Computed values

Compound, Symmetry, System, Functional, Remark, Result, observed
Mg3YZn3, P63/m, "(0001) surface, 4.5 Å film", LDA, doubtful, electronic density of states near the Fermi level (within about 0.2 eV) 0.483 states/eV per atom, -
La2IrAu3Ga4, P-4m2, "neutral Au vacancy (5-fold site), 30-atom cell, from the pure elements", GGA-PBEsol, -, formation energy 1.79 eV, -
ScCuSnS3 (scandium copper tin sulfide), P21/m, "substitutional Zn on the Cu site (ZnCu), 1 out of 6", LDA, doubtful: it includes the strain energy of another functional's geometry, ΔE_sub 0.27 eV, -
AlSI, Pmn21, -, PET-OMat-S+D3(BJ) (machine-learned potential), -, atomic volume 28.9 Å³ per atom, -
Hf2TaC2N, P3m1, "(11-20) surface, 6.4 Å film", optB88-vdW, -, vacuum work function 3.95 eV, -
Sc4AsS3(100) surface, I4/mmm, t_film = 10.4 Å, PET-OMAD-S (machine-learned potential), -, E_surf 0.63 J m⁻², -
defect stannite zinc selenogallate, -, -, PBE0-1/3, -, computed largest energy gap near the Fermi level 3.296 eV; computed HOMO-LUMO gap 3.296 eV, "band gap 2.44 eV (defective stannite, single crystal, 0 K, temperature-dependent optical absorption)"
Mo4SSe2Te5, Cm, "substitutional As on the Se site (AsSe) (site 2 of 2), 1 out of 4", HSE, -, computed HOMO-LUMO gap 0.000 eV, -
Sr2NbSbO7, Cm, -, SevenNet-l3i5 (machine-learned potential), -, Debye temperature from elastic wave velocities 460.5 K, -
Zn2HgIn3P3S3, Cm, -, r²SCAN, -, atomic volume 23.8 Å³ per atom, -
Hf3RhCu2, -, "(110) film, about 9 Å thick ({110} on the underlying cubic axes), with Ni for the outermost Cu", r²SCAN, -, vacuum work function 4.02 eV, -
PtBr2I2, P-1, -, HSE06+D3(BJ), -, computed largest energy gap near the Fermi level 1.635 eV; computed HOMO-LUMO gap 1.635 eV, -
CuO2Br(11-20) surface, R-3m, t_film = 4.7 Å, HSE, -, computed bandgap energy 0.00 eV, -
Pd4BiAs3 (palladium bismuth arsenide), Imm2, "(010) surface, t_film = 18.0 Å", r2SCAN+SOC, -, vacuum work function 5.05 eV, -
Ti6O7, C2/m, "Se substituting for O (site 3 of 4), 1 in 14", r²SCAN, -, ΔE_sub 5.11 eV, -
Ta4VB6, P2/m, -, SevenNet-0 (machine-learned potential), -, atomic volume 10.4 Å³ per atom, -
Pb5SSe4(100) surface, I4/m, t_film = 9.6 Å, GGA-PBEsol, -, computed lowest direct bandgap 0.840 eV, -
Mg2PbMnO6 (magnesium lead manganese oxide), R3, "neutral O-site vacancy (VO) (site 2 of 2), relative to the pure elements, supercell of 40 atoms", r2SCAN+rVV10, doubtful: it includes the strain energy of another functional's geometry, formation energy 2.26 eV, -
Cu2CdGeSe3Te, Cm, "substitutional Bi on the Te site (BiTe), 1 out of 4", optPBE-vdW, "doubtful: the moment doesn't fit the electron count, so bands are partly filled on this k-mesh", net spin magnetization integrated over the cell 0.501 Bohr magnetons; maximum atom-resolved spin moment 0.097 Bohr magnetons, -
SrPtIn, P-62m, -, GGA-PBEsol, -, computed bandgap energy 0.00 eV, -
intermetallic Ir5RhAl6(010) surface, Cmmm, t_film = 19.0 Å, GGA-PBEsol, -, E_surf 1.99 J m⁻², -
GeSi5, Cc, "substitutional B on the Si site (BSi) (site 3 of 5), 1 out of 60", vdW-DF2, doubtful: it includes the strain energy of another functional's geometry, ΔE_sub 0.80 eV, -
SrMgCuF8 (strontium magnesium copper fluoride), Cm, -, r2SCAN0, -, magnetization M 0.09 μB per atom, -
potassium magnesium trichloride, P4/mbm, "neutral K-site vacancy (VK), relative to the pure elements, supercell of 40 atoms", LDA, doubtful: it includes the strain energy of another functional's geometry, formation energy 5.50 eV, -
YGa6AlN8 (yttrium gallium aluminum nitride), P-42m, "neutral N-site vacancy (VN) (next to 3 Ga and 1 Y), relative to the pure elements, supercell of 32 atoms", MACE-MPA-0 (machine-learned potential), -, formation energy 2.23 eV, -
Ba2Ir2BGe2, C2/m, "neutral B-site vacancy (VB), relative to the pure elements, supercell of 28 atoms", HSE, doubtful: it includes the strain energy of another functional's geometry, formation energy 1.53 eV, -
Mg2RhSi (magnesium rhodium silicide), P63/mmc, "neutral Si-site vacancy (VSi), relative to the pure elements, supercell of 32 atoms", r2SCAN-L, doubtful: it includes the strain energy of another functional's geometry, formation energy 2.33 eV, -
SrLaFeSnO6, Pc, -, PBEsol+DMFT, not the ground state, largest paramagnetic-state d-shell local moment at long times 4.698 Bohr magnetons; highest instantaneous on-site magnetic moment of the d electrons 4.726 Bohr magnetons, -
SiGe5O12, Cm, -, GGA-PBEsol, -, atomic volume 14.8 Å³ per atom, -
FrGaS2 (francium gallium sulfide), C2/c, "(001) surface, t_film = 5.4 Å", r²SCAN, -, IP 4.97 eV, -
D019 WIr3(10-10) surface, P63/mmc, t_film = 14.3 Å, r2SCAN+D3(BJ)-ATM, -, E_surf 3.48 J m⁻², -
LaHfNO2, I212121, "neutral N-site vacancy (VN), relative to the pure elements, supercell of 30 atoms", HSE, doubtful: it includes the strain energy of another functional's geometry, formation energy 4.74 eV, -